{"formula": "MgMn6Sn6", "sg": "No. 191", "case": "(0001)-plane biaxial strain: +1%", "xc": "MACE-MPA-0 (machine-learned potential)", "average volume per atom [Å3/atom]": 19}
{"formula": "PbHgSSe", "sg": "No. 25", "xc": "GGA-PBEsol", "average volume per atom [Å3/atom]": 25}
{"formula": "Mo2Se3Te", "sg": "P3m1", "case": "P3m1 order with 6% unlike pairs", "xc": "r²SCAN+D3(BJ)", "average volume per atom [Å3/atom]": 22}
{"formula": "Ta2O5", "sg": "Pmm2", "case": "-0.8% uniaxial strain along [010]", "measured": "unstrained Ta2O5 (Pmmm): volume = 12.73 Å³/atom (diffraction)", "xc": "GGA-PBE", "average volume per atom [Å3/atom]": 13}
{"formula": "Y2FeAlO6", "sg": "No. 123", "xc": "GGA-PBE", "average volume per atom [Å3/atom]": 10}
{"formula": "W4S5Se3", "sg": "Cm", "case": "-1% uniaxial strain along [001]", "xc": "PET-MAD-S 1.6+D3(BJ) (machine-learned potential)", "average volume per atom [Å3/atom]": 19}
{"formula": "Pb3P2As4I4", "sg": "P3m1", "xc": "rev-vdW-DF2", "average volume per atom [Å3/atom]": 36}
{"formula": "Hf4Si3Ge", "sg": "No. 65", "xc": "LDA", "average volume per atom [Å3/atom]": 17}
{"formula": "wurtzite ZnO", "sg": "No. 186", "measured": "volume = 11.90 Å³/atom (293 K, diffraction)", "xc": "PBE+D3(BJ)", "average volume per atom [Å3/atom]": 12}
{"formula": "Co4FePt3", "sg": "I4/mmm", "case": "+2% biaxial strain in the (001) plane", "xc": "PET-OMat-S (machine-learned potential)", "average volume per atom [Å3/atom]": 13}
{"formula": "Rb2NaBiCl6", "sg": "No. 123", "xc": "PET-OMAD-S+D3(BJ) (machine-learned potential)", "average volume per atom [Å3/atom]": 31}
{"formula": "TaTiC2", "sg": "No. 123", "xc": "MACE-MPA-0 (machine-learned potential)", "average volume per atom [Å3/atom]": 11}
{"formula": "8H-SiC", "case": "uniaxially strained by +0.75% along [11-20]", "measured": "unstrained SiC (8-layer polytype, P63mc): volume = 10.34 Å³/atom (diffraction)", "xc": "MACE-MPA-0+D3(BJ) (machine-learned potential)", "average volume per atom [Å3/atom]": 10}
{"formula": "NaCuGaS3", "sg": "No. 44", "xc": "PBE+D4", "average volume per atom [Å3/atom]": 18}
{"formula": "MnReO3F2", "sg": "Cmcm", "xc": "PBE+U", "average volume per atom [Å3/atom]": 14}
{"formula": "Mg2ZnO3", "sg": "No. 164", "case": "uniaxially strained by -1% along [0001]", "xc": "GGA-PBE", "average volume per atom [Å3/atom]": 10}
{"formula": "Pt3GeSi", "sg": "No. 63", "case": "(001)-plane biaxial strain: -1%", "xc": "GGA-PBE", "average volume per atom [Å3/atom]": 16}
{"formula": "W4S3Se5", "sg": "No. 156", "case": "P3m1 atomic arrangement with 15% mixed pairs", "xc": "GFN1-xTB (tight binding)", "average volume per atom [Å3/atom]": 18}
{"formula": "Pd2Si", "sg": "No. 194", "measured": "Pd2Si (P-62m): volume = 13.94 Å³/atom (diffraction)", "xc": "GGA-PBE", "average volume per atom [Å3/atom]": 14}
{"formula": "BaSiO3", "sg": "Amm2", "case": "+2% biaxial strain in the (001) plane", "xc": "MACE-MPA-0 (machine-learned potential)", "average volume per atom [Å3/atom]": 14}
{"formula": "2-MnP4", "measured": "volume = 14.61 Å³/atom (diffraction)", "xc": "PET-OMat-S (machine-learned potential)", "average volume per atom [Å3/atom]": 15}
{"formula": "In4Ga3AlN8", "sg": "Pm", "xc": "GGA-PBE", "average volume per atom [Å3/atom]": 14}
{"formula": "NbN", "sg": "Fm-3m", "measured": "volume = 10.47 Å³/atom (diffraction)", "xc": "LDA", "average volume per atom [Å3/atom]": 10}
{"formula": "Ni5Ge3", "sg": "C2/c", "case": "at 5 GPa", "xc": "GGA-PBEsol", "average volume per atom [Å3/atom]": 12}